{"formula": "BaYAgTe3", "sg": "Cmcm", "xc": "r²SCAN", "wavenumber of the lowest-lying optical phonon at the Brillouin zone centre (negative if imaginary) [1/cm]": 36.06, "average ε∞": 7.734, "long-wavelength index of refraction (isotropic average)": 2.781}
{"formula": "NaSnP", "sg": "R3m", "xc": "MACE-MPA-0 (machine-learned potential)", "remark": "without LO-TO splitting", "ω_max(Γ) [1/cm]": 277}
{"formula": "FeNi5", "sg": "Cmmm", "case": "on the lattice of PdNi5", "xc": "r²SCAN", "magnetic moment per atom [μB/atom]": 1.13}
{"formula": "HfTiCu4In2", "sg": "P4/mmm", "xc": "SCAN", "volume [A^3/atom]": 15.1}
{"formula": "Hf3TiCN3", "sg": "Pm-3m", "xc": "r²SCAN", "formation energy from the elements [eV/atom]": -1.79}
{"formula": "NbAl2Mn3", "sg": "P4/mmm", "case": "on the lattice of HfAl2Mn3", "xc": "HSE", "magnetic moment per atom [μB/atom]": 1.67}
{"formula": "Na3InP2", "sg": "Ibam", "case": "-1% biaxial strain in the (001) plane", "xc": "WC", "strain energy per atom [meV atom⁻¹]": 0.539, "average in-plane stress (tensile positive) [GPa]": -0.348}
{"formula": "CsAuSe", "sg": "Cmcm", "expt.": "a = 7.165, b = 8.625, c = 6.862 Å (diffraction, on the paper's own axes)", "xc": "HSE", "unit cell dimension a [Å]": 7.312, "cell length b [Å]": 8.769, "lattice parameter c [Å]": 7.183, "crystallographic density Dx [g/cm³]": 5.896, "nearest-neighbor distance averaged over all atoms [Å]": 2.849}
{"formula": "WAgNi4", "sg": "F-43m", "xc": "HSE", "remark": "without LO-TO splitting", "ω_max(Γ) [1/cm]": 421}
{"formula": "lutetium sulfide (Lu2S3)", "sg": "Fddd", "xc": "HISS", "theoretical lowest direct band-gap energy E_dir [eV]": 2.956}
{"formula": "calcium indate (CaIn2O4)", "sg": "Cmcm", "expt.": "CaIn2O4 (orthorhombic, Pnma): band gap 3.88 eV (powder, diffuse reflectance)", "xc": "DSH", "theoretical electronic band gap [eV]": 4.23}
{"formula": "Ag2PbCl4", "sg": "C2/m", "xc": "WC", "VRH shear modulus G [GPa]": 5.90, "VRH-averaged elastic modulus E [GPa]": 16.55, "VRH Poisson's ratio": 0.402, "polycrystalline longitudinal sound velocity [km/s]": 2.664, "polycrystalline shear wave velocity [km/s]": 1.078}